Computed values

Crystal & Space group & expt. & Method & Remark & Result \\
\hline
Th$_{2}$U$_{2}$Hf$_{5}$P$_{10}$ & P-1 & - & r2SCAN & the magnetic order is undecided & largest atomic moment 2.18 μB; magnetisation 0.00 T; size of the spin polarisation at Fermi level 0.00 %; lead of parallel spins over the best other order -1 meV per magnetic atom \\
Zr$_{2}$FeCo$_{5}$B$_{2}$ & P4/mbm & - & r2SCAN & - & largest atomic moment 3.14 μB; magnetisation 0.72 T; size of the spin polarisation at Fermi level 71 %; lead of parallel spins over the best other order 27 meV per magnetic atom \\
CeCo2P2 & I4/mmm & - & r2SCAN & - & largest atomic moment 1.05 μB; magnetisation 0.00 T; size of the spin polarisation at Fermi level 0.00 % \\
NaNb$_{8}$O$_{14}$ & Pbam & - & r2SCAN & the magnetic order is undecided & largest atomic moment 0.07 μB; magnetisation 0.04 T; size of the spin polarisation at Fermi level 75 %; lead of parallel spins over the best other order 3 meV per magnetic atom \\
delafossite CuFeO2 & R-3m & ordered moment 4.4 μB (for Fe, by neutron diffraction), saturation moment per atom 1.25 μB (delafossite, rhombohedral, powder, in a saturating field, 8 K, pulsed-field magnetization) & r2SCANh & the magnetic order is undecided & largest atomic moment 3.99 μB; magnetisation 0.00 T \\
K$_{2}$FeGeSi$_{2}$O$_{9}$ & P-1 & - & r2SCAN+U & the magnetic order is undecided & largest atomic moment 3.15 μB; magnetisation 0.24 T; lead of parallel spins over the best other order 0.0 meV per magnetic atom \\
HfTaCo$_{5}$Ni & Immm & - & r2SCAN & - & largest atomic moment 1.03 μB; magnetisation 0.43 T; size of the spin polarisation at Fermi level 90 %; lead of parallel spins over the best other order 33 meV per magnetic atom \\
Ge$_{2}$VO$_{6}$ & P4$_{2}$/mnm & - & r2SCAN+U & - & largest atomic moment 0.82 μB; magnetisation 0.00 T; lead of parallel spins over the best other order -8 meV per magnetic atom \\
MoFe4Sb4 & I4/m & - & r2SCAN & - & largest atomic moment 2.71 μB; magnetisation 0.00 T; size of the spin polarisation at Fermi level 0.00 %; lead of parallel spins over the best other order -126 meV per magnetic atom \\
Sr$_{16}$AuHf$_{15}$O$_{48}$ & P-1 & - & r2SCAN & the magnetic order is undecided & largest atomic moment 0.37 μB; magnetisation 0.01 T; lead of parallel spins over the best other order 0.0 meV per magnetic atom \\
FeCo$_{4}$ZnSi$_{2}$ & P4/mmm & - & r2SCAN & - & largest atomic moment 2.90 μB; magnetisation 0.84 T; size of the spin polarisation at Fermi level 47 %; lead of parallel spins over the best other order 24 meV per magnetic atom \\
LaNiO$_{3}$ & P6$_{3}$/mmc & - & r2SCAN & - & largest atomic moment 0.90 μB; magnetisation 0.00 T; size of the spin polarisation at Fermi level 0.00 %; lead of parallel spins over the best other order -5 meV per magnetic atom \\